Computed values

high-temperature monoclinic CrI3
functional: r²SCAN+rVV10 fit to orders, mean field
mean-field Curie temperature from energy mapping: 104 K

CsRuBrF5 (P21/m, #11)
functional: r²SCAN+rVV10
density ρ: 4.53 g cm⁻³
E_hull (compound itself excluded from the hull): 19 meV/atom
cohesive energy of the solid: 3.80 eV atom⁻¹

AgFeSe2 (Pmc21, #26)
functional: DFT-r2SCAN
maximum local magnetic moment: 3.44 Bohr magnetons
spontaneous magnetization: 0.00 T
E(lowest non-FM order) − E(FM): -437 meV per magnetic atom

HT-CuCN (R3m, #160)
functional: r²SCAN, static, by perturbation theory
static Kurtz–Perry coefficient dKP: 6.35 pm/V
largest zero-frequency second-harmonic coefficient d for co-polarized fields: 13.40 pm/V

RbZnP3O9 (R32, #155)
functional: DD-r²SCANH with spin-orbit coupling
DD-r²SCANH direct–fundamental gap difference Eg,dir − Eg: 0.00 eV

SnSO3 (R-3, #148)
functional: r²SCANh
magnetic moment: 0.00 μB per atom

Zr3Se2S4 (P3m1, #156)
functional: r²SCAN+rVV10
density ρ: 4.35 g cm⁻³
E_hull (compound itself excluded from the hull): 1 meV/atom
cohesive energy of the solid: 5.68 eV atom⁻¹

Rb2PtC2 (P-3m1)
functional: r²SCAN+rVV10
compression modulus: 42 GPa

BaSrNCl (R-3m, #166)
functional: G0W0@r²SCAN
offset of the lowest direct bandgap above the fundamental bandgap in one-shot GW before excitonic corrections: 0.00 eV

GdPt (Cmcm, #63)
functional: DFT-r2SCAN
maximum local magnetic moment: 7.11 Bohr magnetons
spontaneous magnetization: 1.90 T
magnitude of the spin polarisation of the Fermi-level density of states: 13 %
E(lowest non-FM order) − E(FM): 12 meV per magnetic atom
expt.: GdPt (Pnma): net moment = 3.35 μB/atom (at 4.2 K, from the spontaneous magnetisation)

YPt2Al3 (P6/mmm, #191)
functional: DFT-PBE
formation energy per atom: -1.00 eV atom⁻¹

beta-Zn2V2O7 (C2/m, #12)
functional: r²SCAN+U
volume: 12.1 Å3/atom
expt.: volume = 12.71 Å³/atom (diffraction)

NpIr2Si2 (I4/mmm, #139)
functional: DFT-PBE
magnetic moment: 0.00 μB per atom

Ba2HfS4 (I4/mmm, #139)
functional: r²SCAN+D3
magnetic moment: 0.00 μB per atom

LiPN2 (Pna21, #33)
functional: DFT-HSE06
computed lowest direct bandgap: 6.75 eV

CsNbS3 (P63mc, #186)
functional: r²SCAN+rVV10
density ρ: 3.87 g cm⁻³
E_hull (compound itself excluded from the hull): 21 meV/atom
cohesive energy of the solid: 4.67 eV atom⁻¹